## TaWNi₃Ir₃ (space group P-6m2)
r²SCAN results
density: 17.25 g/cm3
signed distance to the hull of all other phases (positive above): 47 meV/atom
cohesion energy: 6.77 eV/atom
D(EF): 0.72 per eV per atom

## magnesium hexafluorosilicate (space group P2₁/c)
r²SCAN results
formation energy: -3.61 eV/atom

## Y₂PtAu₄In (space group R3m)
r²SCAN results
volume: 20.2 Å^3/atom

## L12 triiron aluminide
GGA-PBE results
calculated energy gap: 0.00 eV
measured: Fe3Al (Fm-3m): band gap 0 eV (metallic, no gap)

## NaCrCl₃ (space group Cc)
r²SCAN+rVV10 results
calculated minimum vertical gap between the valence and conduction bands: 0.23 eV

## Rb₂PdF₆ (space group P6₃mc)
r²SCAN results
magnetic moment: 0.00 μB per atom

## BeMnAlO₄ (space group P2₁2₁2₁)
r²SCAN+U results
magnetic moment: 0.00 μB per atom

## Mg₃Be₂Zr₂N₆ (space group R-3m)
r²SCAN results
volume: 10.1 Å^3/atom

## rock-salt barium oxide (space group Fm-3m)
r²SCAN results
density: 5.98 g/cm3
signed distance to the hull of all other phases (positive above): -511 meV/atom
cohesion energy: 5.20 eV/atom
measured: density 6.001 g/cm³ (rock salt, 296 K, X-ray density), cohesive energy 983 kJ/mol (298 K, standard enthalpy of atomisation)

## Sr₂MnReO₆ double perovskite
r²SCAN results
volume: 12.6 Å^3/atom

## Cu₂MnTe₂ (space group F-43m)
r²SCAN+rVV10 results
calculated energy gap: 0.77 eV

## TaFeAs₄ (space group Cm)
GGA-PBE results
density: 8.73 g/cm3
signed distance to the hull of all other phases (positive above): 173 meV/atom
cohesion energy: 4.35 eV/atom
D(EF): 0.25 per eV per atom

## SnSiO₃(SeO₄) (space group P1)
r²SCANh results
volume: 12.9 Å^3/atom

## LaGd(NH₂)₆ (space group R-3)
r²SCAN+rVV10 results
density: 3.38 g/cm3
signed distance to the hull of all other phases (positive above): -17 meV/atom
cohesion energy: 3.92 eV/atom

## KFeRuF7 (space group Imma)
r²SCAN results
density: 3.62 g/cm3
cohesion energy: 4.22 eV/atom

## LaAuCdAs₂ (space group P3m1)
r²SCAN+rVV10 results
density: 8.23 g/cm3
signed distance to the hull of all other phases (positive above): 20 meV/atom
cohesion energy: 3.92 eV/atom

## CuHgTeI (space group Pmma)
HSE06+D3 results
volume: 30.1 Å^3/atom

## Mg₄AlSbTe₄ (space group P3m1)
r²SCAN results
density: 3.82 g/cm3
cohesion energy: 3.08 eV/atom

## Hf₃TiGe₂ (space group P4₂/mmc)
r²SCAN results
volume: 18.5 Å^3/atom

## TiCl2F (space group Immm)
r²SCAN results
volume: 21.2 Å^3/atom

## GdIr2B2 (space group I4/mmm)
r²SCAN results
volume: 14.3 Å^3/atom
measured: GdIr2B2 (Fddd): volume 14.56 Å³/atom (diffraction)

## Nowotny–Juza LiCdP
r²SCAN results
density: 4.41 g/cm3
signed distance to the hull of all other phases (positive above): -83 meV/atom

## ZnNi3Mn5F18 (space group P321)
r²SCAN+U results
formation energy: -2.67 eV/atom

## MgAl₄C₄ (space group R-3m)
HSE results
calculated minimum vertical gap between the valence and conduction bands: 2.68 eV
density: 3.01 g/cm3
signed distance to the hull of all other phases (positive above): 229 meV/atom